{"compound": "hexagonal Zr5Sn3", "space_group": "P63/mcm", "method": "GGA-PBEsol", "volume [Å³/atom]": 22}
{"compound": "hexagonal Ce3Al", "method": "SCAN", "spin moment of Ce [μB]": 1.10}
{"compound": "Ca5(PO4)3F", "space_group": "P63/m", "lab value": "volume 12.47 Å³/atom (diffraction)", "method": "B3LYP", "volume [Å³/atom]": 13}
{"compound": "tetragonal PbO", "space_group": "P4/nmm", "system": "on the r2SCAN+rVV10 structure", "lab value": "refractive index 2.61 (litharge, average index), size of the birefringence 0.13 (litharge, at 671 nm, ordinary minus extraordinary index, Li light)", "method": "r²SCAN", "remark": "of the electrons alone, at long wavelengths", "refractive index": 2.46, "birefringence": 0.112}
{"compound": "orthorhombic Ba2SiO4", "space_group": "Pnma", "lab value": "a = 7.507, b = 5.811, c = 10.22 Å (powder XRD, on the paper's own axes)", "method": "vdW-DF3-opt2", "lattice constant a [Å]": 7.499, "lattice constant b [Å]": 5.778, "lattice constant c [Å]": 10.215}
{"compound": "hexagonal CrH", "method": "HSE", "isotropic shear modulus [GPa]": 71.7, "isotropic Young's modulus [GPa]": 172, "isotropic Poisson's ratio": 0.202, "elastic constant C11 [GPa]": 212, "elastic constant C12 [GPa]": 53.1, "elastic constant C13 [GPa]": 44.1}
{"compound": "zinc blende HgSe", "lab value": "shear modulus 14.8 GPa (isotropic average of measured elastic constants), Poisson's ratio 0.361 (isotropic average of measured elastic constants), C11 62.2 GPa (zinc blende, 292 K, ultrasound), C12 43.1 GPa (at 300 K, by pulse-echo sound-velocity measurements)", "method": "rVV10", "isotropic shear modulus [GPa]": 10.7, "isotropic Young's modulus [GPa]": 29.6, "isotropic Poisson's ratio": 0.387, "elastic constant C11 [GPa]": 50.7, "elastic constant C12 [GPa]": 40.2, "elastic constant C13 [GPa]": 40.2}
{"compound": "cubic Ru2VSi", "space_group": "Fm-3m", "method": "rVV10", "formation energy [eV/atom]": -0.5}
{"compound": "sursassite Mn2Al3Si3O11(OH)3", "method": "BLYP", "isotropic shear modulus [GPa]": 66.8, "isotropic Young's modulus [GPa]": 168, "isotropic Poisson's ratio": 0.258, "elastic constant C11 [GPa]": 184, "elastic constant C12 [GPa]": 74.1, "elastic constant C13 [GPa]": 71.5}
{"compound": "tetragonal ADA (NH6AsO4)", "method": "B3LYP", "electronic permittivity": 2.33}
{"compound": "cubic HoPt3", "space_group": "Pm-3m", "method": "vdW-DF2", "formation energy [eV/atom]": -1.1}
{"compound": "trigonal Pb5Ge3O11", "space_group": "P3", "lab value": "C33 93 GPa (298 K, ultrasonic pulse superposition), C44 22.3 GPa (298 K, ultrasonic), C66 21.3 GPa (298 K, ultrasonic pulse superposition)", "method": "revPBE+D3", "remark": "D3 may have made this false", "elastic constant C33 [GPa]": 92.5, "elastic constant C44 [GPa]": 19.5, "elastic constant C66 [GPa]": 21.7}
{"compound": "benitoite-type BaTiSi3O9", "method": "rVV10", "computed band gap [eV]": 3.1}
{"compound": "β-GaS", "lab value": "formation enthalpy -209.3 kJ/mol (298 K)", "method": "PET-MAD (a learned potential that was trained on r2SCAN), at its own relaxed structure and not DFT's", "formation energy [eV/atom]": -0.8}
{"compound": "hexagonal LaBr3", "space_group": "P63/m", "lab value": "band gap 5.9 eV", "method": "r2SCAN+D4", "computed band gap [eV]": 3.6}
{"compound": "L12 Cu3Au", "lab value": "volume 13.08 Å³/atom (diffraction)", "method": "r2SCAN+rVV10", "volume [Å³/atom]": 13}
{"compound": "tetragonal NaAlGe", "space_group": "P4/nmm", "lab value": "volume 21.46 Å³/atom (diffraction)", "method": "r²SCAN", "volume [Å³/atom]": 21}
{"compound": "tetragonal BaCuSF", "space_group": "P4/nmm", "method": "BEEF-vdW", "formation energy [eV/atom]": -2.1}
{"compound": "beta-PbF2", "lab value": "refractive index 1.767 (CaF2 type, at 589 nm)", "method": "BLYP", "remark": "of the electrons alone, at long wavelengths", "refractive index": 1.79, "birefringence": 0.000}
{"compound": "perovskite KCuF3", "space_group": "I4/mcm", "method": "PBE0", "formation energy [eV/atom]": -2.3}
{"compound": "orthorhombic FeTe2", "method": "HSE06+D3", "net magnetic moment [μB/atom]": 0.0}
{"compound": "rhombohedral perovskite CsGeCl3", "system": "on the r2SCAN+rVV10 structure", "method": "r2SCAN with spin-orbit coupling", "computed band gap [eV]": 1.9}
{"compound": "La5Si3", "space_group": "I4/mcm", "method": "revPBE", "net magnetic moment [μB/atom]": 0.0}
{"compound": "orthorhombic GdSi", "space_group": "Pnma", "lab value": "a = 7.973, b = 3.858, c = 5.753 Å (diffraction, on the paper's own axes)", "method": "r2SCAN+D4", "lattice constant a [Å]": 7.934, "lattice constant b [Å]": 3.860, "lattice constant c [Å]": 5.767}